Calculated properties

Experiment gives CdSe (P63mc) a volume of 28.05 Å³/atom (diffraction). Within r2SCAN+D4, cadmoselite (cadmium selenide) is found to have an average volume per atom of 28.5 Å³ per atom. Within rVV10, rhombohedral ScIn3Se6 (R3m, No. 160) is found to have a formation energy per atom of -0.74 eV/atom.